Computed values

| formula | space group | case | functional | result | experiment |
|---|---|---|---|---|---|
| Cs$_4$PbCl$_6$ | R-3c, rhombohedral | - | hybrid DFT (HSE06) | calculated E$_g$^dir 5.20 eV | optical gap = 4.17 eV (polycrystal, optical absorption) |
| L12 NbZn3 | Pm-3m | - | DFT (PBEsol) | bulk modulus K 140 GPa | - |
| LaPdIn$_2$(130) surface | Cmcm, orthorhombic | - | DFT (LDA) | E$_{surf}$ 1.07 J/m² | - |
| Er$_2$PdSi$_3$ | P6/mmm, hexagonal | - | DFT (r2SCAN) | bulk modulus K 114 GPa | - |
| cubic strontium titanate | - | - | DFT (r2SCAN) | mass per unit volume 5.11 g/cc; energy above the convex hull of competing phases -46 meV atom⁻¹; crystal binding energy relative to isolated atoms 6.44 eV per atom | density = 5.13 g/cm³ (synthetic) |
| SrLa2Ta2N6 | I4/mmm | - | HSEsol | calculated E$_g$ 0.77 eV | - |
| double perovskite NiMnSc$_2$O$_6$ | - | start: r²SCAN | DFT (r2SCAN) | band gap of the r2SCAN starting point for G0W0 1.83 eV | - |
| ZnSnF$_4$ | C2, monoclinic | - | rev-vdW-DF2 | volume per atom 14.7 A^3/atom | - |